r²SCAN predicts that the (10-10) surface of Ti3MoAl2 in P-3m1 has a work function of 3.96 eV.
r²SCAN gives the (211) facet of B2 NiAl (spin-restricted) a work function of 4.68 eV. When NiAl (CsCl structure (B2), Pm-3m) is measured, the work function is 4.81 eV ((110) face, photoemission low-energy cutoff).
r²SCAN gives the (01$\bar{1}$5) facet of Ca-Cu-Al compound CaCu$_{2}$Al in R$\bar{3}$m, no. 166 a work function of 3.07 eV.
r²SCAN predicts that the (101) facet of Sr-Zn-Al compound SrZnAl in Pnma, no. 62 has a work function of 2.29 eV.
r2SCAN+rVV10 gives the (100) facet of TaNb$_{5}$C$_{4}$ (tantalum niobium carbide) in C2/m, no. 12 a work function of 4.30 eV.
r²SCAN gives the (110) facet of A15 Ti$_{3}$Ir in Pm$\bar{3}$n, no. 223 a work function of 3.34 eV.
r²SCAN gives the (100) facet of Ru$_{3}$Al$_{2}$Ge (ruthenium aluminum germanide) in Cmmm, no. 65 a work function of 4.71 eV.
r²SCAN gives the (150) facet of Ti$_{3}$CuN (titanium copper nitride) in Cmcm, no. 63 a work function of 3.57 eV.
r²SCAN gives the (20-1) surface of AlZr6N3 in P21/m a work function of 4.05 eV.
r²SCAN predicts that the (010) facet of La-Pd-Al compound La$_{2}$Pd$_{3}$Al$_{2}$ in Cmcm, no. 63 has a work function of 3.62 eV.
r²SCAN gives the (131) facet of Tm-Pd-Ga compound TmPdGa$_{2}$ in Cmcm, no. 63 a work function of 4.09 eV.
r²SCAN gives the (102) facet of Cu$_{3}$GeSe$_{4}$ in I$\bar{4}$2m, no. 121 a work function of 5.27 eV.